Computed values

Compound & Space group & Theory & Result & experiment \\
\hline
La3Au4Zn7 & C2/m & DFT-r2SCAN & bare Drude plasma energy 3.41 eV; minimum unscreened ħω_p over polarizations 2.68 eV; lowest volume plasmon energy E_p 12.49 eV; plasmonic figure of merit −ε′/ε″ at 633 nm 0.47; absorptance averaged over the solar spectrum in the opaque limit 34 %; visible light transmittance of a 10 nm film 25 % & - \\
CaC2S2O6F6 & R-3 & r2SCAN+rVV10 & magnitude of the O quadrupole coupling constant 7.56 MHz; max. NQR freq. (O) 2.25 MHz; V_zz(F) 27.7 ×10²¹ V/m²; η_Q(F) 0.02 & - \\
ScTe & P6_3/mmc & DFT-r2SCAN & N_3d(E_F) of Sc in states/(eV·Sc atom) 1.05; N_5s(E_F) of Te in states/(eV·Te atom) 0.004; N_5p(E_F) of Te in states/(eV·Te atom) 0.038 & - \\
BaLaPd4Sn2 & P-6m2 & DFT-r2SCAN & Pd–Sn nearest-neighbor distance 2.72 Å; La–Pd nearest-neighbor distance 2.96 Å; Ba–Pd nearest-neighbor distance 3.35 Å & - \\
VSbO4 & I4_1md & GW (G₀W₀@HSE06) & theoretical direct band gap 2.75 eV; theoretical band gap with SOC 2.14 eV; magnitude of the valence-band-edge exchange splitting 2.11 eV; magnitude of the conduction-band-edge exchange splitting 0.27 eV; renormalisation factor Z at the valence-band maximum 0.75; Z_CBM 0.82 & - \\
Cs2SbF8 & C2/m & r2SCAN shifted to the HSE06 gap & index of refraction along b at a wavelength of 589 nm 1.36; refractive index for 589 nm light polarised at an angle of 20° to the a-axis 1.37; refractive index (589 nm, 42° from c) 1.49 & - \\
ScHfCo2 & P4/mmm & DFT-r2SCAN & g(E_F) 0.37 per eV per atom & - \\
Mg8Rh2Zn & C2/m & DFT-r2SCAN & g(E_F) 0.28 per eV per atom & - \\
Ge & Pbcm & DFT-r2SCAN & atomic volume 23.5 Å³ per atom & Ge (Fd-3m): volume 22.64 Å³/atom (298 K, diffraction) \\
CrRhZnGa & F-43m & DFT-r2SCAN & atomic volume 13.7 Å³ per atom & - \\
BaAg2GeSeS3 & Cm & r2SCAN+rVV10 & electron effective mass 0.22 m₀ & - \\
Sc3CuZn2 & Cmmm & DFT-r2SCAN & number of electrons in occupied 3d states per Sc atom 2.1; occupied Sc 3d band centre relative to E_F -1.69 eV; number of electrons in occupied 3d states per Cu atom 9.7; occupied Cu 3d band centre relative to E_F -3.29 eV; number of electrons in occupied 3d states per Zn atom 9.9; occupied Zn 3d band centre relative to E_F -7.28 eV & - \\
Ba4PI2Br & P2/m & r2SCAN+rVV10 & N_5d(E_F) of Ba in states/(eV·Ba atom) 0.75; N_3p(E_F) of P in states/(eV·P atom) 0.046; N_5p(E_F) of I in states/(eV·I atom) 0.035; N_4p(E_F) of Br in states/(eV·Br atom) 0.028 & - \\
SrCaAl & Cmcm & DFT-r2SCAN & (ρλ)_max (worst transport axis) 41.4 ×10⁻¹⁶ Ω m²; transport spin polarization -16 % & - \\
YMg2SnN & P4/mmm & DFT-r2SCAN & number of electrons in occupied 2p states per N atom 4.7; occupied N 2p band centre relative to E_F -4.01 eV & - \\
Rb2HgZn2Se4 & C2/m & r2SCAN+rVV10 & ΔE(VB1–VB2) 0.78 eV & - \\